Computed values

## diiron silicide (P6₃/mmc)
LDA results
largest spin moment on one atom: 1.678 μB

## KMnSnF7 (Cmcm)
PBE+U results
largest spin moment on one atom: 4.680 μB

## trirutile Cr₂TeO₆, +1.5% (001) biaxial strain, out-of-plane dimension fixed
LDA+U results
remark: not the ground state
largest spin moment on one atom: 2.822 μB
measured: unstrained Cr2TeO6 (tetragonal, P42/mnm): ordered moment = 2.5 μB (for Cr, neutron diffraction)

## CoSr₂TeO₆ (I4/m)
PW91+U results
largest spin moment on one atom: 2.662 μB
measured: CoSr2TeO6 (P21/c): ordered moment = 2.25 μB (for Co, 4 K, neutron powder diffraction)

## Fe₃AsO₇ (R3m)
GGA-PBE results
largest spin moment on one atom: 4.023 μB

## Mn₂LaNaF₈ (I422)
PBE+U results
largest spin moment on one atom: 4.680 μB

## FeMnNa₂F₆ (P4/mbm)
r²SCAN results
largest spin moment on one atom: 4.590 μB

## Sr3HfMn2O9 (P4/mmm), on the lattice of Sr3HfTi2O9
GGA-PBE results
largest spin moment on one atom: 2.794 μB

## Ni₄MgBa₂Ge₄ (Cmcm)
GGA-PBE results
largest spin moment on one atom: 0.000 μB

## TiNbO4 (P-421m)
GGA-PBE results
largest spin moment on one atom: 0.216 μB

## FeCr₃Mn₂O₈ (R3̄m)
r²SCAN results
largest spin moment on one atom: 4.390 μB

## MnCoCuGe₂ (Pmma)
GGA-PBE results
largest spin moment on one atom: 2.440 μB